Relaxed structures from a DFT study of interstitial Pt in Si3N4 (P63/m); neutral

They can include metastable forms, forms that only their symmetry keeps from distorting, and reference structures, such as a clean host or a free molecule. Many lattices were held, and may come from another functional.

A supercell with the defect (48 N, 1 Pt and 36 Si atoms), relaxed in r2SCAN:
85
Lattice="3.8027 -6.5864 5.8111 -7.6053 0 5.8111 -3.8027 -6.5864 -5.8111" pbc="T T T"
N -2.781 -8.773 -2.169
N -6.208 -6.379 -2.169
N -2.421 -4.608 -2.169
N -1.001 -11.011 -0.724
Si -3.593 -9.27 -0.721
N -5.172 -8.553 -0.724
N -9.04 -6.802 -0.724
N -1.417 -6.788 -0.724
Si -6.232 -5.427 -0.721
Si -1.585 -5.062 -0.721
N -4.823 -4.418 -0.724
N -1.374 -1.945 -0.724
Si -0.198 -10.492 0.749
N -7.599 -8.783 0.73
N -2.779 -8.77 0.726
N -0.003 -8.775 0.73
Si -6.01 -8.103 0.727
Si -8.989 -7.757 0.749
Si -1.387 -7.739 0.727
N -6.206 -6.382 0.726
N -2.425 -4.607 0.726
Si -4.014 -3.917 0.727
N -3.809 -2.201 0.73
Si -2.225 -1.511 0.749
Si -2.437 -12.013 2.191
Si -5.386 -11.639 2.167
N -3.8 -10.965 2.18
N -1.015 -11.015 2.183
Si -3.593 -9.253 2.18
N -5.172 -8.539 2.177
N -9.034 -6.787 2.183
N -1.43 -6.794 2.178
Si -6.218 -5.436 2.18
Si 1.363 -5.431 2.167
Si -9.188 -5.057 2.191
Si -1.6 -5.07 2.18
N -7.598 -4.401 2.178
N -4.811 -4.426 2.177
N -0.014 -4.394 2.18
Si -7.388 -2.691 2.167
Si 0.213 -2.69 2.192
N -1.363 -1.957 2.183
N -6.186 -11.111 3.605
Si -7.806 -10.493 3.612
Si -0.211 -10.508 3.637
N -7.614 -8.775 3.63
N -2.783 -8.766 3.632
N -0.003 -8.792 3.629
Si -6.016 -8.104 3.631
Si 1.58 -8.099 3.611
Si -8.996 -7.738 3.638
Si -1.383 -7.743 3.631
N -6.202 -6.381 3.632
N 1.305 -6.387 3.604
N -2.427 -4.612 3.632
Si -4.013 -3.912 3.631
N -6.529 -2.264 3.603
N -3.794 -2.192 3.63
Si -2.204 -1.514 3.638
Si -5.186 -1.168 3.611
Si -5.423 -11.629 5.085
N -3.811 -10.981 5.085
Si -3.596 -9.265 5.08
N -5.175 -8.547 5.082
N -1.421 -6.794 5.082
Si 1.374 -5.468 5.085
Si -6.227 -5.426 5.08
Si -1.588 -5.068 5.08
N -7.606 -4.381 5.085
N -4.815 -4.419 5.082
N 0.006 -4.396 5.085
Si -7.361 -2.66 5.085
N -2.783 -8.77 6.528
Si -6.01 -8.102 6.534
Si -1.388 -7.739 6.534
N -6.204 -6.379 6.528
N -2.424 -4.611 6.529
Si -4.014 -3.917 6.534
N -6.185 -11.112 6.567
N 1.305 -6.386 6.568
N -6.53 -2.265 6.569
N -5.163 -8.544 7.99
N -1.43 -6.785 7.99
N -4.819 -4.431 7.99
Pt -3.804 -6.594 10.898

A supercell with the defect (120 N, 1 Pt and 90 Si atoms), relaxed in r2SCAN:
211
Lattice="0 -13.1728 0 -11.408 -6.5864 0 0 0 -14.5277" pbc="T T T"
N -9.985 -17.699 -13.77
N -6.586 -15.353 -13.801
Si -9.815 -14.69 -13.8
Si -5.186 -14.327 -13.8
N -10.003 -12.966 -13.801
N -2.496 -12.97 -13.77
N -6.227 -11.2 -13.801
Si -7.815 -10.501 -13.8
Si -0.197 -10.492 -13.779
N -10.334 -8.852 -13.769
N -7.598 -8.781 -13.8
N -2.782 -8.769 -13.802
N -0.004 -8.776 -13.8
Si -6.01 -8.102 -13.802
Si -8.988 -7.757 -13.778
Si -1.386 -7.74 -13.802
N -6.203 -6.379 -13.802
N -2.423 -4.611 -13.802
Si -4.012 -3.917 -13.801
N -3.806 -2.202 -13.8
Si -2.223 -1.511 -13.779
Si -9.182 -18.226 -12.335
Si -7.392 -15.843 -12.346
N -8.975 -15.133 -12.346
N -5.224 -13.379 -12.345
Si -10.025 -12.022 -12.346
Si -2.441 -12.011 -12.335
Si -5.399 -11.653 -12.346
N -8.618 -11.008 -12.345
N -3.812 -10.967 -12.335
N -1.02 -11.008 -12.345
Si -11.193 -9.282 -12.334
Si -3.595 -9.255 -12.346
N -5.176 -8.546 -12.348
N -9.023 -6.786 -12.345
N -1.419 -6.796 -12.348
Si -6.218 -5.432 -12.346
Si -1.596 -5.072 -12.346
N -7.592 -4.388 -12.335
N -4.814 -4.418 -12.348
N -0.005 -4.405 -12.334
N -1.365 -1.966 -12.345
N -10.03 -17.787 -10.887
N -6.585 -15.349 -10.892
Si -9.815 -14.692 -10.894
Si -5.185 -14.327 -10.894
N -10 -12.969 -10.892
N -2.397 -12.966 -10.887
N -6.231 -11.201 -10.892
Si -7.816 -10.5 -10.894
Si -0.209 -10.502 -10.891
N -10.389 -8.766 -10.887
N -7.608 -8.781 -10.897
N -2.784 -8.761 -10.893
N 0 -8.785 -10.897
Si -6.015 -8.105 -10.895
Si -8.99 -7.741 -10.891
Si -1.382 -7.744 -10.895
N -6.196 -6.381 -10.893
N -2.429 -4.617 -10.893
Si -4.011 -3.911 -10.895
N -3.801 -2.194 -10.897
Si -2.209 -1.517 -10.891
Si -9.195 -18.24 -9.438
Si -7.395 -15.848 -9.442
N -8.98 -15.143 -9.442
N -5.212 -13.378 -9.442
Si -10.027 -12.018 -9.442
Si -2.422 -12.016 -9.438
Si -5.394 -11.653 -9.442
N -8.625 -10.998 -9.442
N -3.803 -10.977 -9.439
N -1.019 -10.998 -9.44
Si -11.199 -9.263 -9.438
Si -3.594 -9.26 -9.442
N -5.179 -8.557 -9.443
N -9.015 -6.792 -9.44
N -1.409 -6.793 -9.443
Si -6.223 -5.431 -9.442
Si -1.592 -5.069 -9.442
N -7.605 -4.392 -9.439
N -4.821 -4.41 -9.443
N -0.001 -4.392 -9.439
N -1.375 -1.97 -9.44
N -10.034 -17.789 -7.99
N -6.587 -15.348 -7.99
Si -9.815 -14.692 -7.99
Si -5.185 -14.327 -7.99
N -9.998 -12.968 -7.99
N -2.393 -12.968 -7.99
N -6.231 -11.203 -7.99
Si -7.816 -10.5 -7.99
Si -0.209 -10.498 -7.99
N -10.389 -8.762 -7.99
N -7.605 -8.783 -7.99
N -2.785 -8.76 -7.99
N 0 -8.782 -7.99
Si -6.014 -8.106 -7.99
Si -8.987 -7.743 -7.99
Si -1.382 -7.742 -7.99
N -6.194 -6.381 -7.99
N -2.429 -4.619 -7.99
Si -4.013 -3.912 -7.99
N -3.803 -2.195 -7.99
Si -2.212 -1.519 -7.99
Si -9.195 -18.24 -6.541
Si -7.395 -15.848 -6.538
N -8.98 -15.143 -6.538
N -5.212 -13.378 -6.538
Si -10.027 -12.018 -6.538
Si -2.422 -12.016 -6.542
Si -5.394 -11.653 -6.538
N -8.625 -10.998 -6.538
N -3.803 -10.977 -6.541
N -1.019 -10.998 -6.539
Si -11.199 -9.263 -6.542
Si -3.594 -9.26 -6.538
N -5.179 -8.557 -6.537
N -9.015 -6.792 -6.539
N -1.409 -6.793 -6.537
Si -6.223 -5.431 -6.538
Si -1.592 -5.069 -6.538
N -7.605 -4.392 -6.541
N -4.821 -4.41 -6.537
N -0.001 -4.392 -6.541
N -1.374 -1.97 -6.539
N -10.03 -17.787 -5.092
N -6.585 -15.349 -5.087
Si -9.815 -14.692 -5.086
Si -5.185 -14.327 -5.086
N -10 -12.969 -5.088
N -2.397 -12.966 -5.092
N -6.231 -11.201 -5.088
Si -7.816 -10.5 -5.086
Si -0.209 -10.502 -5.088
N -10.389 -8.766 -5.093
N -7.608 -8.781 -5.082
N -2.784 -8.762 -5.087
N 0 -8.785 -5.082
Si -6.015 -8.105 -5.085
Si -8.99 -7.741 -5.088
Si -1.382 -7.744 -5.085
N -6.196 -6.381 -5.086
N -2.429 -4.617 -5.086
Si -4.011 -3.911 -5.085
N -3.801 -2.194 -5.082
Si -2.209 -1.517 -5.088
Si -9.182 -18.226 -3.645
Si -7.392 -15.843 -3.633
N -8.975 -15.133 -3.634
N -5.224 -13.379 -3.634
Si -10.025 -12.022 -3.633
Si -2.441 -12.012 -3.645
Si -5.399 -11.653 -3.633
N -8.618 -11.008 -3.634
N -3.812 -10.967 -3.645
N -1.02 -11.008 -3.635
Si -11.193 -9.281 -3.645
Si -3.595 -9.255 -3.634
N -5.176 -8.546 -3.632
N -9.023 -6.786 -3.635
N -1.419 -6.796 -3.632
Si -6.218 -5.432 -3.634
Si -1.596 -5.072 -3.634
N -7.592 -4.388 -3.645
N -4.814 -4.418 -3.632
N -0.005 -4.405 -3.646
N -1.365 -1.966 -3.635
N -9.985 -17.699 -2.209
N -6.586 -15.353 -2.179
Si -9.815 -14.69 -2.179
Si -5.186 -14.327 -2.179
N -10.004 -12.966 -2.178
N -2.496 -12.97 -2.209
N -6.227 -11.2 -2.179
Si -7.815 -10.501 -2.179
Si -0.197 -10.492 -2.201
N -10.334 -8.852 -2.21
N -7.598 -8.781 -2.18
N -2.782 -8.769 -2.178
N -0.004 -8.776 -2.18
Si -6.01 -8.102 -2.178
Si -8.988 -7.757 -2.201
Si -1.386 -7.74 -2.178
N -6.203 -6.379 -2.178
N -2.423 -4.611 -2.178
Si -4.012 -3.917 -2.178
N -3.806 -2.202 -2.18
Si -2.223 -1.511 -2.201
Si -9.225 -18.217 -0.726
Si -7.398 -15.85 -0.726
N -8.977 -15.132 -0.726
N -5.223 -13.381 -0.726
Si -2.427 -12.053 -0.726
Si -10.028 -12.014 -0.726
Si -5.391 -11.654 -0.726
N -8.616 -11.006 -0.726
N -3.796 -10.981 -0.726
N -0.998 -11.013 -0.726
Si -3.593 -9.267 -0.726
Si -11.163 -9.247 -0.726
N -5.173 -8.552 -0.726
N -9.04 -6.803 -0.726
N -1.416 -6.79 -0.726
Pt -11.407 -6.592 -0.726
Si -6.229 -5.427 -0.726
Si -1.585 -5.065 -0.726
N -7.612 -4.395 -0.726
N -4.82 -4.417 -0.726
N 0 -4.382 -0.726
N -1.373 -1.944 -0.726

A supercell with the defect (48 N, 1 Pt and 36 Si atoms), relaxed in HSE06:
85
Lattice="3.7991 -6.5802 5.8041 -7.5982 0 5.8041 -3.7991 -6.5802 -5.8041" pbc="T T T"
N -2.777 -8.765 -2.166
N -6.201 -6.374 -2.166
N -2.419 -4.603 -2.166
N -0.998 -11.011 -0.723
Si -3.588 -9.26 -0.719
N -5.167 -8.546 -0.723
N -9.039 -6.791 -0.723
N -1.414 -6.782 -0.723
Si -6.225 -5.423 -0.72
Si -1.584 -5.058 -0.72
N -4.818 -4.413 -0.723
N -1.363 -1.938 -0.723
Si -0.199 -10.485 0.747
N -7.593 -8.774 0.729
N -2.775 -8.761 0.725
N -0.002 -8.77 0.728
Si -6.005 -8.098 0.726
Si -8.982 -7.747 0.748
Si -1.382 -7.732 0.726
N -6.199 -6.377 0.725
N -2.423 -4.603 0.725
Si -4.011 -3.912 0.726
N -3.802 -2.198 0.729
Si -2.218 -1.51 0.747
Si -2.435 -12.003 2.189
Si -5.381 -11.625 2.165
N -3.795 -10.954 2.177
N -1.014 -11.005 2.181
Si -3.587 -9.244 2.178
N -5.165 -8.533 2.175
N -9.024 -6.781 2.181
N -1.426 -6.787 2.175
Si -6.212 -5.433 2.178
Si 1.361 -5.427 2.165
Si -9.178 -5.051 2.189
Si -1.599 -5.065 2.178
N -7.589 -4.398 2.177
N -4.807 -4.421 2.175
N -0.014 -4.391 2.178
Si -7.378 -2.689 2.165
Si 0.215 -2.688 2.189
N -1.36 -1.956 2.181
N -6.18 -11.101 3.601
Si -7.799 -10.487 3.609
Si -0.21 -10.496 3.633
N -7.607 -8.77 3.627
N -2.776 -8.757 3.627
N 0 -8.783 3.626
Si -6.009 -8.101 3.627
Si 1.584 -8.092 3.609
Si -8.985 -7.731 3.633
Si -1.377 -7.734 3.627
N -6.195 -6.378 3.627
N 1.306 -6.382 3.601
N -2.426 -4.607 3.627
Si -4.012 -3.906 3.627
N -6.522 -2.261 3.601
N -3.791 -2.188 3.627
Si -2.202 -1.514 3.633
Si -5.182 -1.164 3.609
Si -5.415 -11.614 5.08
N -3.805 -10.97 5.079
Si -3.588 -9.256 5.074
N -5.168 -8.541 5.076
N -1.417 -6.785 5.076
Si 1.368 -5.462 5.08
Si -6.222 -5.425 5.074
Si -1.588 -5.06 5.074
N -7.598 -4.381 5.079
N -4.813 -4.415 5.076
N 0.004 -4.39 5.079
Si -7.351 -2.664 5.08
N -2.776 -8.761 6.521
Si -6.004 -8.1 6.527
Si -1.382 -7.73 6.527
N -6.198 -6.376 6.521
N -2.423 -4.605 6.522
Si -4.013 -3.912 6.527
N -6.178 -11.102 6.559
N 1.306 -6.38 6.559
N -6.524 -2.262 6.56
N -5.155 -8.537 7.98
N -1.427 -6.777 7.98
N -4.816 -4.428 7.98
Pt -3.797 -6.584 10.884

A supercell with the defect (48 N, 1 Pt and 36 Si atoms), relaxed in PBEsol:
85
Lattice="3.8129 -6.6042 5.8211 -7.6259 0 5.8211 -3.8129 -6.6042 -5.8211" pbc="T T T"
N -2.775 -8.8 -2.17
N -6.232 -6.406 -2.17
N -2.431 -4.608 -2.17
N -0.997 -11.072 -0.725
Si -3.591 -9.299 -0.72
N -5.179 -8.586 -0.724
N -9.093 -6.81 -0.724
N -1.415 -6.796 -0.724
Si -6.257 -5.45 -0.72
Si -1.591 -5.065 -0.72
N -4.846 -4.431 -0.724
N -1.353 -1.93 -0.725
N -7.623 -8.804 0.731
N -2.773 -8.795 0.727
N -0.003 -8.804 0.73
Si -6.023 -8.137 0.728
Si -1.381 -7.752 0.728
N -6.229 -6.41 0.727
N -2.436 -4.608 0.727
Si -4.035 -3.924 0.728
N -3.813 -2.205 0.73
Si -0.207 -10.526 0.753
Si -9.013 -7.767 0.754
Si -2.22 -1.52 0.754
Si -2.451 -12.054 2.199
Si -5.403 -11.657 2.167
N -3.809 -10.993 2.183
N -1.026 -11.05 2.191
Si -3.589 -9.278 2.185
N -5.177 -8.569 2.181
N -9.057 -6.795 2.191
N -1.432 -6.803 2.181
Si -6.241 -5.462 2.185
Si 1.357 -5.455 2.167
Si -9.213 -5.059 2.199
Si -1.61 -5.073 2.185
N -7.616 -4.415 2.183
N -4.832 -4.442 2.18
N -0.015 -4.408 2.184
Si -7.394 -2.702 2.167
Si 0.225 -2.701 2.199
N -1.357 -1.968 2.191
N -6.204 -11.125 3.607
Si -7.836 -10.528 3.616
Si -0.221 -10.532 3.646
N -7.636 -8.805 3.638
N -2.774 -8.79 3.638
N 0.003 -8.814 3.637
Si -6.029 -8.142 3.637
Si 1.596 -8.126 3.616
Si -9.011 -7.752 3.646
Si -1.374 -7.754 3.637
N -6.226 -6.411 3.638
N 1.298 -6.415 3.607
N -2.44 -4.612 3.638
Si -4.037 -3.917 3.637
N -6.531 -2.276 3.606
N -3.807 -2.194 3.638
Si -2.207 -1.529 3.646
Si -5.2 -1.159 3.615
Si -5.451 -11.649 5.095
N -3.826 -11.015 5.094
Si -3.592 -9.295 5.087
N -5.18 -8.579 5.09
N -1.421 -6.801 5.09
Si 1.374 -5.5 5.095
Si -6.254 -5.45 5.087
Si -1.594 -5.068 5.087
N -7.626 -4.388 5.094
N -4.839 -4.435 5.09
N 0.012 -4.411 5.094
Si -7.363 -2.663 5.095
N -2.774 -8.795 6.538
Si -6.022 -8.14 6.544
Si -1.379 -7.75 6.544
N -6.229 -6.409 6.538
N -2.436 -4.609 6.538
Si -4.038 -3.923 6.544
N -6.202 -11.126 6.584
N 1.298 -6.412 6.584
N -6.534 -2.277 6.585
N -5.165 -8.573 8.001
N -1.433 -6.791 8.001
N -4.841 -4.45 8.001
Pt -3.81 -6.609 10.917
